| compound | space group | functional | remark | result | experiment |
|---|---|---|---|---|---|
| strontium palladium boride (Sr₃Pd₇B₂) | R-3m | r2SCAN | - | DOS(EF) 0.21 per eV per atom | - |
| SrGe3S4 | Pm | r2SCAN with spin–orbit coupling | - | valence-band spin splitting Δv 5 meV; SOC-induced conduction-band spin splitting 5 meV; linear spin-splitting coefficient of the conduction band 0.20 eV Å | - |
| GdO₆PtSb | P312 | r2SCAN | - | net magnetization 0.78 μB/atom | - |
| α-MnMoO4-type chromium(III) vanadate | C2/m | HSE06 | - | computed band gap 3.71 eV | CrVO4 (orthorhombic CrVO4-type (phase III), Cmcm): band gap 2.62 eV (powder, 300 K, optical absorption) |
| Rb3TlI4 | I4/mmm | r2SCAN+rVV10 | - | E_form -1.46 eV/atom | - |
| Cd3Se2S | Cc | HSE06 | - | computed minimum direct band gap 1.69 eV; computed band gap including spin-orbit coupling 1.61 eV | - |
| intermetallic Y₅Ag₄Au | P4/mmm | r2SCAN | metallic, and in good metals electrons carry most of the heat | bulk-to-shear modulus ratio 2.45; P-wave velocity VP 3.96 km/s; S-wave velocity VS 2.03 km/s; mean sound velocity vm 2.28 km/s; characteristic Debye temperature Θ 236 K; amorphous limit of the lattice thermal conductivity 0.54 W/m-K | - |
| C₁₂H₁₈N₂O₂ | C2/c | r2SCAN+rVV10 | - | zz component of the O electric-field-gradient tensor in its principal axis system 14.8 ×10²¹ V/m²; EFG asymmetry (O) 0.60; O quadrupolar coupling magnitude 9.16 MHz; highest-frequency O NQR line 2.59 MHz; zz component of the N electric-field-gradient tensor in its principal axis system -9.27 ×10²¹ V/m²; EFG asymmetry (N) 0.03 | - |